Calculated properties

GeSi4C5 [Cm, no. 8], Ge_C^0 (site 5 of 5), 30 atoms per supercell, pure elements as reference; PBEsol (remark: doubtful: it includes the strain energy of another functional's geometry); formation enthalpy 3.4 eV
chalcopyrite copper indium diselenide (110) surface [I-42d, no. 122], film thickness 8.2 Å; LDA; E_vac − E_CBM 4.7 eV; vs observed: CuInSe2 (chalcopyrite, I-42d): electron affinity 4.58 eV (300 K)
SiGe [Pm], neutral Si-on-Ge antisite (site 3 of 4), 32-atom cell, Ge-rich; PBEsol; formation enthalpy -0.1 eV
Ga2PAs (11-20) surface [R3m, no. 160], film thickness 5.8 Å; r2SCAN; ionization potential 5.4 eV
Au2PbP2 [Cmcm], neutral Au-on-Pb antisite, 30-atom cell, from the pure elements; LDA (remark: doubtful: it includes the strain energy of another functional's geometry); formation enthalpy 0.8 eV
NbS2 [P63/mmc], neutral Nb vacancy, 24-atom cell; PBE+D3(BJ); electronic DOS in a window of about ±0.4 eV centered on the Fermi energy 0.614 states/eV per atom
Ga2AsSb (11-20) surface [P3m1, no. 156], film thickness 4.2 Å; HSE06; E_vac − E_CBM 3.5 eV
alpha-ferric oxide (0001) surface, film thickness 8.8 Å; LDA (remark: doubtful); E_vac − E_F 4.0 eV; vs observed: work function 4.5 eV (α, single crystal, (0001) face, ion-bombarded surface)
GaAlSb2 [Cm], (010) surface, 6.6 Å film; LDA; ionization potential 4.8 eV
ZrGe [Fm-3m], (001) surface, 21.6 Å film; PBEsol; electronic DOS in a window of about ±0.2 eV centered on the Fermi energy 0.207 states/eV per atom
ZnSiN2 (zinc silicon nitride) [R3m, no. 160], (11-20) facet, film thickness 7.6 Å; PBEsol; computed electronic band gap 1.2 eV
rhombohedral antimony, H_i^0, 32 atoms per supercell, pure elements as reference; SevenNet-l3i5 (machine-learned potential); formation enthalpy 0.7 eV
spinel cobalt chromite [Fd-3m, no. 227], V_Cr^0, 28 atoms per supercell, pure elements as reference; r2SCAN; formation enthalpy 5.4 eV
TaAg4W3 [Im-3m, no. 229]; PBE; formation energy from the elements 1.0 eV per atom
W2MoS6 [Cm], sheet, 1 layer; WC; E_vac − E_CBM 4.1 eV
ZrTa2C3 [Immm, no. 71]; PBE; electronic DOS in a window of about ±0.4 eV centered on the Fermi energy 0.287 states/eV per atom
MoSeTe [P-3m1, no. 164], two-dimensional crystal, 2L; RPBE; E_vac − E_CBM 3.4 eV
Al2PAs [R3m], (11-20) surface, 7.9 Å film; LDA; E_vac − E_CBM 4.5 eV
rock-salt PbTe [Fm-3m], (110) surface, 11.5 Å film; PBE; ionization potential 4.5 eV; vs observed: PbTe (Fm-3m): ionisation energy 4.9 eV (photoemission threshold)
HfWN2 [P-6]; SevenNet-0 (machine-learned potential); bulk elastic modulus 251 GPa
Sc3Al2N5 [C2/m], neutral N vacancy (next to 3 Al and 3 Sc), 30-atom cell, from the pure elements; r2SCAN (remark: doubtful: it includes the strain energy of another functional's geometry); formation enthalpy 4.1 eV
BaMn2As2 [I4/mmm]; PBEsol; lattice constant a 4.004 angstrom; lattice constant c 13.02 angstrom; vs observed: a = 4.169, c = 13.473 Å (tetragonal ThCr2Si2-type, single crystal, 293 K, single-crystal x-ray diffraction)
Ga3AlSb4 [P3m1]; HSE06@PBE; computed smallest valence-to-conduction band gap at the same k-point 0.732 eV
SnSiO4 [P-421m, no. 113], V_Sn^0, cell size N_atoms = 24; PBEsol+D3(BJ) (remark: doubtful: the moment doesn't fit the electron count, so bands are partly filled on this k-mesh); net spin magnetisation per cell 3.861 μ_B; maximum atom-resolved spin moment 0.332 μ_B
Ni2GaAl (110) surface [Fm-3m, no. 225], film thickness 4.1 Å; WC; electronic DOS in a window of about ±0.2 eV centered on the Fermi energy 0.744 states/eV per atom
Li2CdCl4 [Fd-3m, no. 227]; PBEsol; bulk elastic modulus 34 GPa
TaSiC2 (11-20) surface [R3m, no. 160], film thickness 6.4 Å; PBE; ionization potential 4.3 eV
NaLuO2 (001) surface [I41/amd, no. 141], film thickness 10.1 Å; vdW-DF-C09; ionization potential 4.2 eV
Nb8C5N [Cmmm, no. 65]; PW91; electronic DOS in a window of about ±0.4 eV centered on the Fermi energy 0.418 states/eV per atom
Heusler FeCo2In [Fm-3m], (110) surface, 6.2 Å film; PBEsol; E_vac − E_F 4.7 eV
rock-salt lead selenide (001) surface [Fm-3m, no. 225], film thickness 12.4 Å; r2SCAN; E_vac − E_CBM 3.3 eV; vs observed: PbSe (Fm-3m): electron affinity 4.2 eV
FeRu3 [P63/mmc, no. 194]; PET-OMat-S (machine-learned potential); atomic volume 13 Å³/atom